crystal; symmetry; case; theory; remark; result; experiment
α-Ta2C; -; +1.6% biaxial strain in the (11-20) plane, other dimensions held; PBEsol; -; lowest ω_opt(Γ) (< 0 if imaginary) 117.0 cm⁻¹; -
LaHfPd2Ga2; P-3m1; -; r2SCAN+rVV10; -; atomic volume 19.9 Å³ per atom; -
CaCu4As2; R-3m; +6.75% shear strain between [0001] and [1-100]; LDA; -; theoretical VBM–CBM gap 0.00 eV; -
In2Al2NAs3; Amm2; -; EV93; -; theoretical VBM–CBM gap 0.00 eV; -
Ga3B2As4Sb; Imm2; -; r2SCAN; -; lowest ω_opt(Γ) (< 0 if imaginary) 50.36 cm⁻¹; -
Zr2Ru3IrSi3; Amm2; -; r2SCAN; -; "crystal density 9.397 g/cm³; average nearest-neighbor distance 2.496 Å; a-axis length 3.848 Å; b-axis lattice constant 10.56 Å; lattice constant c 6.629 Å; average Ir-site bond length (5 nearest neighbors) 2.529 Å"; -
CaSc2PdPt; Cmcm; -; r2SCAN; -; DOS within ~0.2 eV of EF 0.685 states/eV per atom; -
huanzalaite (MgWO4); -; +0.8% biaxial strain in the (001) plane; DD-r2SCANH; -; theoretical smallest valence-to-conduction band gap at the same k-point 5.922 eV; unstrained MgWO4 (wolframite, P2/c): band gap 4.06 eV (direct, optical absorption)
Ti2PtAu; Cmmm; -; PBEsol; -; E_f -0.66 eV/atom; -
TiNb3Ru; R3m; -; r2SCAN; -; theoretical VBM–CBM gap 0.00 eV; -
Pt2CuIn; Fm-3m; -; r2SCAN; -; atomic volume 15.5 Å³ per atom; -
MgLaNS; P4/mmm; -; r2SCAN; -; lowest ω_opt(Γ) (< 0 if imaginary) -306.4 cm⁻¹; -
Pb2HfSnO6; Imm2; -; r2SCAN; -; "lowest ω_opt(Γ) (< 0 if imaginary) -30.68 cm⁻¹; average high-frequency dielectric constant 5.173; directionally averaged long-wavelength refractive index 2.274"; -
CsHO; Cmc21; -; SOGGA11-X; -; theoretical VBM–CBM gap 7.24 eV; -
L10 IrMn; P4/mmm; +0.75% uniaxial strain along [001]; PBEsol; -; atomic volume 12.7 Å³ per atom; unstrained IrMn (P4/mmm): volume 13.53 Å³/atom (diffraction)
NbAl5; P6322; -; HSE06; -; theoretical VBM–CBM gap 0.00 eV; -
Ti2CoPtNi2Zn2; C222; -; r2SCAN; -; "crystal density 9.674 g/cm³; average nearest-neighbor distance 2.574 Å; a-axis length 5.420 Å; b-axis lattice constant 6.953 Å; lattice constant c 5.447 Å; mean separation ⟨d⟩ between platinum and its 12 closest neighbors 2.650 Å"; -
Cd3HgSb4As2P2; Cm; -; r2SCAN; -; atomic volume 24.7 Å³ per atom; -
Mo2N; R-3m; -; HISS; -; lowest ω_opt(Γ) (< 0 if imaginary) 123.7 cm⁻¹; -
ordered Sc0.25Al0.75N; Amm2; -; PBEsol; -; theoretical smallest valence-to-conduction band gap at the same k-point 3.133 eV; -
Sc2TiO5; Cmcm; -; PBEsol; -; E_f -3.45 eV/atom; -
Cs4TlI4Cl; I4; -; r2SCAN; doubtful; direction-averaged hole mass mh (harmonic mean) 5.015 m0; -
ordered Ga0.5Al0.5BSb2; Cm; -; PET-MAD-S 1.6 (machine-learned potential); -; atomic volume 23.1 Å³ per atom; -
VPd2; Immm; -1.6% uniaxial strain along [001]; r2SCAN; -; "DOS within ~0.2 eV of EF 0.808 states/eV per atom; average electron speed at the Fermi level 4.182 10⁵ m/s; strain energy Es 2.165 meV per atom; uniaxial stress (+ tensile, − compressive) -3.160 GPa"; -